First-principles data

Ca₇PbMg₂₄O₃₂ (calcium lead magnesium oxide) (Fmmm)
functional: r2SCAN0
mean atomic volume: 10.4 Å^3/atom

L12 NbRh₃
functional: r2SCAN
mean atomic volume: 14.5 Å^3/atom
observed: volume = 14.43 Å³/atom (diffraction)

Sb₂OSe₂ (C2/m)
functional: HSE06+D3
mean atomic volume: 22.1 Å^3/atom

MgHg₂Cd₂Te₅ (magnesium mercury cadmium telluride) (C2)
functional: r2SCAN
mean atomic volume: 35.0 Å^3/atom

Sr₄BiV₆MoO₂₂ (P1)
functional: r2SCAN
mean atomic volume: 13.9 Å^3/atom

Hf4TiN4 (I4/m)
functional: r2SCAN
mean atomic volume: 12.4 Å^3/atom

Mg₃₂Si₁₅As (Im3̄m)
functional: r2SCANh
mean atomic volume: 21.1 Å^3/atom

α-manganese monosulfide
functional: r2SCAN+rVV10
mean atomic volume: 17.0 Å^3/atom
observed: volume = 17.82 Å³/atom (diffraction)

G-phase Mg₆Ni₁₆Ge₇
functional: r2SCAN
mean atomic volume: 12.9 Å^3/atom

antiperovskite Mn3ZnN (Pm-3m)
functional: r2SCAN
mean atomic volume: 12.3 Å^3/atom
observed: volume = 11.88 Å³/atom (diffraction)

intermetallic Ca₂RhCu₃ (R3̄m)
functional: r2SCAN
mean atomic volume: 16.8 Å^3/atom

CdAu₂SnSeS₃ (Cm)
functional: r2SCAN+rVV10
mean atomic volume: 24.4 Å^3/atom

Ba₈PrCr₇F₄₀ (barium praseodymium chromium fluoride) (P1)
functional: r2SCAN+U
mean atomic volume: 14.3 Å^3/atom

Sr2ZnTeO6 (C2/m)
functional: HSE06
mean atomic volume: 12.6 Å^3/atom

Ag2Al2TeS3 (C2)
functional: r2SCAN
mean atomic volume: 23.3 Å^3/atom

YRhO₃ (yttrium rhodium oxide) (Pnma)
functional: HSE06
mean atomic volume: 11.3 Å^3/atom